DFT results

Calculations on SrCaNi2 in Amm2 with r²SCAN yield an imaginary part of the dielectric constant due to interband transitions at 0.5 eV of 28, an imaginary part of the dielectric constant due to interband transitions at 0.75 eV of 22, an imaginary part of the dielectric constant due to interband transitions at 1 eV of 21, an imaginary part of the dielectric constant due to interband transitions at 1.25 eV of 18, an imaginary part of the dielectric constant due to interband transitions at 1.5 eV of 16 and an imaginary part of the dielectric constant due to interband transitions at 2 eV of 14. With r²SCAN, we obtain for Ca2Ga4Pd3Rh in P-4m2 an imaginary part of the dielectric constant due to interband transitions at 3 eV of 5.9 and an imaginary part of the dielectric constant due to interband transitions at 5 eV of 5.3. Calculations on K2Cr2GeSe6 in C2/m with r2SCAN+rVV10 yield a calculated electronic band gap of 0.95 eV. With r2SCAN+U, we obtain for Cr2MoF8 in C2/m an elastic tensor component C46 of 5.6 GPa. With r2SCAN+U+rVV10, we obtain for Br6CrIn2Rb in P2_1/c a 4p orbital population per Rb atom (occupied states) of 6.0, a barycentre of the filled part of the Rb 4p band referenced to the valence band edge Ev of -10.54 eV, a 5s orbital population per In atom (occupied states) of 1.9, a barycentre of the filled part of the In 5s band referenced to the valence band edge Ev of -2.41 eV, a 5p orbital population per In atom (occupied states) of 0.9 and a 3d orbital population per Cr atom (occupied states) of 4.5. With r²SCAN, we obtain for Co2CrV in P4/mmm a bare intraband plasma frequency ħω_p of 4.20 eV, an unscreened plasma energy (minimum over polarisation directions) of 4.11 eV, a ħω of the lowest plasmon of 16.09 eV, a total solar absorptance of an opaque surface of 42 %, a visible light transmittance of a 10 nm film of 13 % and a width of the hyperbolic region of 0.00 eV. With r²SCAN, we obtain for La5CoGe2 in Pnma an average volume per atom of 28.4 Å³ per atom. With HSE06, we obtain for PdPt2Sn in P4/mmm a calculated electronic band gap of 0.00 eV. Calculations on LiMnO4P in Cmcm with r2SCAN+U yield a Curie–Weiss θ of -70 K. As measured, LiMnO4P (Pnma) has a Curie-Weiss temperature of -65 K (give or take 5, from the magnetic susceptibility, on a single crystal). Calculations on YRuPdSi2 in I-4m2 with r²SCAN yield an elastic tensor component C11 of 258 GPa, an elastic tensor component C12 of 126 GPa, an elastic tensor component C13 of 97.0 GPa, an elastic tensor component C33 of 265 GPa, an elastic tensor component C44 of 92.9 GPa and an elastic tensor component C66 of 126 GPa. With r2SCAN+rVV10, we obtain for Ag2TaSe4 in P-42m an avg. Bader charge (Ag) of 0.27 e, an avg. Bader charge (Ta) of 1.77 e and an avg. Bader charge (Se) of -0.58 e. Calculations on Cl7FMn3 in Cm with HSE06 yield a calculated electronic band gap of 0.99 eV.